Task: estimate the DFT-PBEsol result for cubic Cd2LaCa in Fm-3m, No. 225.
Answer: N(E) within ~0.2 eV of E_F 0.705 states/eV per atom and average band velocity magnitude at E_F 4.603 10⁵ m/s

Q: What does DFT-PBE give for an atomically thin sheet of α-MoTe2 (3 layers)?
A: The m_e* is 0.53 mₑ.

Task: estimate the RPBE result for a (0001) film of Zn (about 7 Å thick).
Answer: N(E) within ~0.2 eV of E_F 0.217 states/eV per atom

Task: estimate the optB86b-vdW result for an atomically thin sheet of trigonal ZrSeTe in P3m1, No. 156 (4 layers) (remark: doubtful).
Answer: WF 5.04 eV

Task: estimate the DFT-PBE result for tetragonal Al2CuNi in P4/mmm, No. 123 (remark: doubtful: it includes the strain energy of another functional's geometry).
Answer: E_f -0.44 eV/atom

Task: estimate the DFT-PBE result for monoclinic TaLaO4 in P2_1/c, No. 14.
Answer: unit-cell parameter a 7.749 angstrom, b-axis lattice constant 5.580 angstrom, unit-cell edge length c 7.863 angstrom and angle β between the conventional lattice vectors a and c 101.1 degrees
In experiments on it, a = 7.701, b = 5.561 Å (monoclinic P21/c, ceramic, powder XRD, on the paper's own axes).

Task: estimate the HSE06@PBE result for the (100) facet of orthorhombic Cd3SSe2 in Imm2, No. 44 (4.3 Å film).
Answer: ionization potential 6.41 eV

Task: estimate the DFT-PBE result for the (11-20) facet of trigonal AlInBAs3 in P3m1, No. 156 (7.9 Å film).
Answer: surface energy γ 0.28 J m-2

Task: estimate the DFT-PBEsol result for As substituting for S in β-HgS in F-43m (1 in 16).
Answer: unit-cell parameter a 5.893 angstrom, average distance from the dopant site to its 4 nearest neighbors 2.539 angstrom and per-atom volume change ΔV/V_0 0.460 %

Q: What does PBE+D3(BJ) give for Bi substituting for Se (site 1 of 4) in SnPtS2Se2 in P3m1 (1 in 12)?
A: The substitution energy is 0.82 eV.

Q: What does DFT (LDA) give for an atomically thin sheet of monoclinic YCBr in C2/m, No. 12 (1 layer)?
A: The N(E) within ~0.2 eV of E_F is 0.267 states/eV per atom.

Q: What does DFT-PBE give for rhombohedral Al2O3 in R3m, No. 160 (under -2% of biaxial strain in the (0001) plane)?
A: The unit-cell parameter a is 2.980 angstrom and the unit-cell edge length c is 17.65 angstrom.